Calculated properties

## orthorhombic thallium silver sulfide TlAgS (Pnma, orthorhombic), interstitial H atom
r²SCAN, against HSE06's band edges results
E_f(H_i⁺, EF = E_VBM): 0.51 eV

## monoclinic zinc molybdate(111) slab (P2/c, monoclinic)
r²SCAN+rVV10 results
surface energy γ: 0.83 J/m²

## beta1-NiZn(101) slab
r²SCAN results
H2S adsorption energy ΔE_ads in the molecular state from r2SCAN: -0.39 eV

## orthorhombic niobium ruthenium boride NbRuB (Pmma, orthorhombic)
r²SCAN results
modulus of elasticity in shear: 146 GPa
Young's modulus: 375 GPa

## TbNbO4 (C2/c)
r²SCAN results
V/N: 12.4 Å³ per atom
expt.: volume 12.99 Å³/atom (296 K, diffraction)

## VMo4Si3 (I4/mcm), (301) surface
r²SCAN results
work function φ: 4.42 eV

## tetragonal thallium gallium telluride (I4/mcm, tetragonal)
r²SCAN results
ε_elec from r2SCAN: 11.72

## tetragonal SrAg2SiS4 (I-42m, tetragonal)
r²SCAN results
net magnetization: 0.00 μB per atom

## tetragonal beryllium hafnium telluride BeHfTe (P4/nmm, tetragonal)
r²SCAN+rVV10 results
net magnetization: 0.00 μB per atom

## triclinic Ba8Cr7SbF40 (P1, triclinic)
r²SCAN+U results
ρ: 4.86 g/cm³
energy above the lowest-energy combination of other phases: 16 meV per atom

## Li2PbGeO4 (I-42m), (001) surface
r²SCAN+rVV10 results
surface energy γ: 0.91 J/m²

## Sr3Pt2Zn (Pnma)
r²SCAN results
ρ: 7.14 g/cm³
energy above the lowest-energy combination of other phases: 3 meV per atom
cohesive energy: 3.78 eV per atom
N(EF): 0.43 per eV per atom

## monoclinic CdSe2O5 (C2/c, monoclinic)
r²SCAN+rVV10 results
K0: 44 GPa

## monoclinic lanthanum molybdenum oxide LaMoO4 (C2/c, monoclinic)
r²SCAN+U results
E_f: -2.87 eV per atom

## monoclinic calcium palladium zinc hydride Ca8Pd8Zn8H (Cm, monoclinic), NM calculation
r²SCAN results
E_f: -0.62 eV per atom

## tetragonal LaCu4 intermetallic (I-4m2, tetragonal)
r²SCAN results
E_f: -0.14 eV per atom

## tetragonal RuGa3 intermetallic (P42/mnm, tetragonal)
r²SCAN results
ρ: 7.34 g/cm³
energy above the lowest-energy combination of other phases: -69 meV per atom
cohesive energy: 4.10 eV per atom

## orthorhombic Gd3Ni2Ga9 intermetallic (Immm, orthorhombic), (010) surface
r²SCAN results
surface energy γ: 1.23 J/m²

## orthorhombic SrNi2Ga5 intermetallic (Immm, orthorhombic), (100) surface, slab: large
r²SCAN results
r2SCAN-calculated adsorption energy E_ads for CO: -1.656 eV

## cubic ScPt7 intermetallic (Fm-3m, cubic), neutral Sc-site vacancy
r²SCAN results
change in net magnetic moment per vacancy: 0.00 Bohr magnetons

## pyrochlore Sc2Si2O7 (Fd-3m)
r²SCAN, of the electrons alone, at long wavelengths results
refractive index n: 2.028
birefringence: 0.000
expt.: Sc2Si2O7 (thortveitite, C2/m): refractive index 1.793 (single crystal, at 589 nm, middle principal value)

## B2 iron monosilicide
r²SCAN results
K0: 273 GPa
expt.: bulk modulus 225 GPa (powder, experimental equation of state to 67 GPa)

## orthorhombic hafnium zirconium oxide HfZr2O6 (Pnnm, orthorhombic), neutral O-site vacancy
r²SCAN results
change in net magnetic moment per vacancy: 0.00 Bohr magnetons

## monoclinic Ni2GeSi(111) slab (P21/m, monoclinic), NM calculation
r²SCAN results
surface energy γ: 1.55 J/m²